DFT results

| compound | space group | system | functional | remark | result | experiment |
|---|---|---|---|---|---|---|
| B1 ClLi | - | - | MACE-MPA-0 (machine-learned potential) | - | B_0 40 GPa | bulk modulus 29.7 GPa (NaCl structure, 298 K, adiabatic) |
| ReS4W | P-3m1, No. 164 | - | optB86b-vdW | - | heat of formation -0.69 eV/atom | - |
| K2NbO6Ta | P4/mmm, No. 123 | - | HSE06@PBE | - | calculated band gap 3.47 eV | KTa0.5Nb0.5O3 (alloy): band gap 3.6 eV |
| Ga2In2SSeTe2 | - | sheet | PBEsol+D3(BJ) | doubtful | electron affinity 3.97 eV | - |
| Janus SSeSn | - | +2.4% biaxial strain in the (0001) plane | GW (G0W0 from PBE) | - | calculated band gap 1.09 eV | SSeSn (alloy, P-3m1): band gap 1.59 eV (nanostructure, diffuse reflectance) |
| O6PbSnSr2 | P4/mmm, No. 123 | - | SevenNet-l3i5 (machine-learned potential) | - | c44 29.47 GPa; polycrystalline Poisson's ratio ν (Hill average) 0.308; polycrystalline longitudinal sound velocity 5.328 km s⁻¹; transverse sound velocity v_t of the polycrystalline aggregate 2.806 km s⁻¹; elastic Debye temperature θ_D 379.8 K | - |
| AsFeLi | P4/nmm, No. 129 | +1.5% uniaxial strain along [001] | DFT (PBEsol) | - | a-axis length 3.733 Å; unit cell dimension c 6.187 Å; density 5.304 g cm⁻³; average distance from each atom to its closest neighbor 2.458 Å; d_min(As–first shell) 2.323 Å; first-shell As bond distance (max.) 2.323 Å | unstrained AsFeLi (P4/nmm): a = 3.791, c = 6.364 Å (X-ray powder diffraction) |
| GaInN4Sc2 | I4/mmm, No. 139 | -1.5% biaxial strain in the (001) plane | DFT (PBE) | doubtful: the gap is so narrow that the bands may be crossed or inverted | calculated band gap 0.06 eV | - |
| GeSi5N8 | Pm | +2.4% uniaxial strain along [001], other dimensions held | MACE-MPA-0 (machine-learned potential) | - | energy relative to the unstrained structure 7.650 meV/atom; uniaxial stress (tension positive) 9.242 GPa | - |
| Ni2Si | Fm-3m, No. 225 | - | DFT (PBE) | - | a-axis length 5.319 Å; density 6.421 g cm⁻³; average distance from each atom to its closest neighbor 2.303 Å | Ni2Si (Pnma): density 7.4 g/cm³ (300 K) |
| B2 AlPt | Pm-3m, No. 221 | - | EAM (force field) | - | mean atomic volume 15.4 Å^3/atom | - |
| Cd7S5Se2 | R3m, No. 160 | - | DFT (PBEsol) | - | directional harmonic mean hole mass ⟨1/m_h*⟩⁻¹ 0.280 m_e | - |
| SnSi3 | P3m1 | on the lattice of GeSi3 | DFT (PBE) | - | average DOS within approximately ±0.2 eV of the Fermi level 0.100 states/eV per atom | - |
| ordered Ga0.5Al1.5O3 | Cm, No. 8 | - | DFT (PBEsol) | - | mean atomic volume 9.8 Å^3/atom | - |
| Sn8SSe7 | Pm | - | rev-vdW-DF2 | - | ⟨d⟩ from the Sn site to its 3 NNs 2.799 Å | - |
| PtSe4Sn | P-3m1, No. 164 | - | optB88-vdW | - | calculated band gap 0.00 eV | - |